Q: What does HSE06 hybrid DFT give for Mo7Si16AsO48 (#1)?
A: The calculated bandgap energy is 1.60 eV.

Q: What does r2SCAN meta-GGA give for Co3Ir4Al (#123)?
A: The calculated bandgap energy is 0.00 eV.

Q: What does r2SCAN meta-GGA give for La6N5F (#151)?
A: The calculated bandgap energy is 0.00 eV.

Task: estimate the r2SCANh result for B37N35 (#6).
Answer: calculated bandgap energy 2.13 eV

Task: estimate the r2SCAN meta-GGA result for NaLi6CaCo10Al12 (#99).
Answer: calculated bandgap energy 0.00 eV

Q: What does HSE06+D3 give for TbH2Cl (#166) (remark: 4f levels left out)?
A: The calculated bandgap energy is 2.45 eV.

Q: What does r2SCAN+rVV10 give for CsPt5IrTe2S10 (#10)?
A: The calculated bandgap energy is 1.08 eV.

Q: What does HSE06 hybrid DFT give for Cs2InGaTeS3 (#8)?
A: The calculated bandgap energy is 3.36 eV.

Q: What does HSE06+D3 give for Cd4TeSe3 (P-43m)?
A: The calculated bandgap energy is 1.46 eV.

Task: estimate the HSE06 hybrid DFT result for LiTbP4O12 (#15) (remark: 4f levels left out).
Answer: calculated bandgap energy 8.11 eV

Q: What does HSE06 hybrid DFT give for trigonal Mg3As2?
A: The calculated bandgap energy is 1.53 eV.
Experimentally, Mg3As2 (cubic, Ia-3) has a band gap of 2.6 eV.

Q: What does r2SCAN meta-GGA give for Ca5Ta4O15 (#164)?
A: The calculated bandgap energy is 3.60 eV.

Task: estimate the HSE06 hybrid DFT result for Sr3SnS4 (#47).
Answer: calculated bandgap energy 1.97 eV

Task: estimate the HSE06+D3 result for ordered GaTe0.5Se0.5 (#160).
Answer: calculated bandgap energy 1.01 eV
Experimentally, GaTe0.5Se0.5 (alloy, monoclinic, C2/m) has a band gap of 1.8 eV (nanostructure, photoluminescence).

Task: estimate the HSE06 hybrid DFT result for Zn2GaPN4 (#82).
Answer: calculated bandgap energy 3.88 eV

Task: estimate the r2SCAN meta-GGA result for B19 TiAu martensite.
Answer: calculated bandgap energy 0.00 eV

Task: estimate the r2SCAN+rVV10 result for BaAuSb (#194).
Answer: calculated bandgap energy 0.00 eV

Q: What does GW (G₀W₀@r2SCAN) give for ordered WSe0.25S1.75 (#186) (start: r²SCAN)?
A: The calculated bandgap energy is 1.75 eV.

Q: What does HSE06 hybrid DFT give for Mg4HgAl2Se8 (P2)?
A: The calculated bandgap energy is 2.41 eV.

Task: estimate the DD-r2SCANH with spin-orbit coupling result for RbNa2Cu3P2 (#166).
Answer: calculated bandgap energy 1.24 eV

Task: estimate the r2SCAN meta-GGA result for Be4TaN4 (#194).
Answer: calculated bandgap energy 0.00 eV

Task: estimate the HSE06 hybrid DFT result for BeSi2CN2 (#119).
Answer: calculated bandgap energy 3.18 eV

Q: What does HSE06 hybrid DFT give for Cs3BiV2O8 (#164)?
A: The calculated bandgap energy is 4.73 eV.

Q: What does HSE06 hybrid DFT give for HfWSe4Cl2 (#5)?
A: The calculated bandgap energy is 1.43 eV.